Compound  Symmetry  Case  Method  Remark  Result  measured
karrooite (magnesium dititanate)  -  -  PBE+D3  -  elastic constant C33 250 GPa; elastic constant C44 76.6 GPa; elastic constant C66 50.6 GPa  -
orthorhombic perovskite silver niobate  Pbcm  geometry: r2SCAN  G0W0@HSE06  -  calculated least direct gap 3.70 eV  band gap 2.8 eV (polycrystal, UV-vis absorption)
monoclinic lanthanum dititanate  -  -  BLYP  -  calculated band gap 3.0 eV  band gap 3.8 eV (monoclinic perovskite)
monoclinic Li2MoO3(TeO3)  P2_1/c  -  optB88-vdW  -  calculated least direct gap 3.02 eV  -
Eu2W3O12  C2/c  -  B3LYP  -  static permittivity 11  -
CsB3O5  P212121  on the r2SCAN structure  an optimally tuned hybrid with spin-orbit coupling  -  calculated band gap 9.3 eV  optical gap 7.42 eV (absorption edge)
chalcopyrite zinc tin arsenide  -  -  PBE0  -  volume 25 Å³/atom  volume 25.04 Å³/atom (diffraction)
rhombohedral NaLuS2 (sodium lutetium sulfide)  R-3m  geometry: r2SCAN  DD-r2SCANH with spin-orbit coupling  -  calculated band gap 3.9 eV  -
ErPt2 Laves phase  -  -  PBE+D3  -  energy of formation -1.1 eV/atom  formation enthalpy -323.3 kJ/mol (powder, direct synthesis calorimetry)
rock-salt niobium carbide  Fm-3m  -  vdW-DF3-opt2  -  energy of formation -0.6 eV/atom  formation enthalpy -139.8 kJ/mol (NaCl type)
MAX-phase Ti2GaN  -  -  r2SCAN  -  isotropic shear modulus 120 GPa; isotropic Young's modulus 292 GPa; isotropic Poisson's ratio 0.216; elastic constant C11 326 GPa; elastic constant C12 81.9 GPa; elastic constant C13 106 GPa  -
SrCrO4  P21/c  -  revPBE  -  calculated band gap 2.8 eV  band gap 2.45 eV (monazite-type, optical absorption)
cubic SrB6 (strontium hexaboride)  Pm-3m  -  BLYP  -  volume 11 Å³/atom  -
rock-salt strontium oxide  -  -  RPBE  -  electronic permittivity 3.74  electronic permittivity 3.31 (NaCl type)
Cd4As2I3  Pa-3  -  r2SCAN  -  cohesive energy 2.00 eV per atom  -
tetragonal sodium thiophosphate  -  -  revPBE  -  highest phonon at Γ with LO-TO splitting 536 cm⁻¹  -
monoclinic K2Si2O5 (potassium disilicate)  Cc  -  revPBE+D3  -  volume 15 Å³/atom  volume 15.15 Å³/atom (150 K, diffraction)
Tl2S  R3  -  HSE06  -  volume 32 Å³/atom  volume 28.91 Å³/atom (diffraction)
rock-salt titanium nitride  -  -  r2SCANh  -  volume 9 Å³/atom  volume 9.51 Å³/atom (diffraction)
fcc rhodium  -  -  rVV10  -  lattice constant a 3.867 Å  a = 3.804 Å (fcc, 298 K)
cobalt triantimonide skutterudite  -  geometry: r2SCAN  HISS  -  calculated band gap 0.9 eV  band gap 0.2 eV (skutterudite, approximate value)
tetragonal LaCuOSe (lanthanum copper oxyselenide)  P4/nmm  -  HSEsol  -  calculated least direct gap 2.65 eV  band gap 2.82 eV (tetragonal, direct)
wolframite-type manganese molybdate  -  -  PBE+U  in its own antiferromagnetic order  net moment 0.0 μB/atom  -
cubic Mn5Si3O12  Ia-3d  -  SCAN  -  net moment 0.7 μB/atom  -